Calculated properties

cubic potassium bismuth selenide (K3BiSe3) in P2_13, no. 198 by r2SCAN+rVV10 -> K 3p electron count per atom (filled states) 6.0, occupied K 3p band center relative to the valence band maximum -12.95 eV, Bi 6s electron count per atom (filled states) 1.8, occupied Bi 6s band center relative to the valence band maximum -9.98 eV, Bi 6p electron count per atom (filled states) 2.6, Se 4p electron count per atom (filled states) 5.0
monoclinic Eu2MgB2O6 in C2/m, no. 12 by r2SCAN meta-GGA -> N_V (300 K) 1e+21 cm⁻³, E(VB) − E(VB−1) in the spin channel of the valence-band maximum 0.00 eV
tetragonal tantalum niobium nickel phosphide (TaNb4Ni4P4) in I4/m, no. 87 by r2SCAN meta-GGA -> mean atomic volume 13.3 Å^3/atom
rhombohedral TaPd12Cu6 intermetallic in R-3, no. 148 by r2SCAN meta-GGA -> closest Pd–Cu contact distance 2.66 Å, closest Ta–Pd contact distance 2.73 Å
rhombohedral Ta7W intermetallic in R-3m, no. 166 by r2SCAN meta-GGA -> reflectivity at 450 nm 45 %, reflectivity at 550 nm 41 %, reflectivity at 633 nm 45 %, reflectivity at 650 nm 49 %
tetragonal Ta2NbAl intermetallic in P4/mmm, no. 123 by r2SCAN meta-GGA -> density of states at the Fermi energy including spin-orbit interaction 0.58 per eV per atom, cohesion energy calculated with SO coupling 6.43 eV per atom
cubic francium rhenium bromide (Fr2ReBr6) in Fm-3m, no. 225 by r2SCAN+rVV10 shifted to the HSE06 gap -> long-wavelength refractive index 1.97, electronic part of the relative permittivity (ε_el) 3.87, 589 nm refractive index 2.05, Abbe number 14, photon energy hν at the 1 per micron onset of direct absorption 3.05 eV, computed blueshift of the absorption onset from the bandgap 0.29 eV
trigonal barium gallium tin oxide (Ba3Ga2SnO8) in P-3m1, no. 164 by r2SCAN meta-GGA -> m_h (∥ ab) 7.7 m_e, m*_h,∥c 9.2 m_e
monoclinic cesium iron oxide (Cs4FeO4) in P2_1/c, no. 14 by HSE06 hybrid DFT -> computed direct band gap 2.34 eV
monoclinic hafnium nickel sulfide (Hf4Ni2S) in C2/m, no. 12 by r2SCAN meta-GGA -> interband ε_2 at 0.5 eV 46, interband ε_2 at 0.75 eV 37, interband ε_2 at 1 eV 36, interband ε_2 at 1.25 eV 34, interband ε_2 at 1.5 eV 27, interband ε_2 at 2 eV 18
FePt in Cm by r2SCAN meta-GGA -> E_f -0.25 eV per atom; vs expt.: FePt (P4/mmm): formation enthalpy -46 kJ/mol (high-temperature direct synthesis calorimetry)
trigonal cobalt beryllium silicide (Co3Be2Si) in P-3m1, no. 164 by r2SCAN meta-GGA -> ρλ along the worst axis 11.8 ×10⁻¹⁶ Ω m²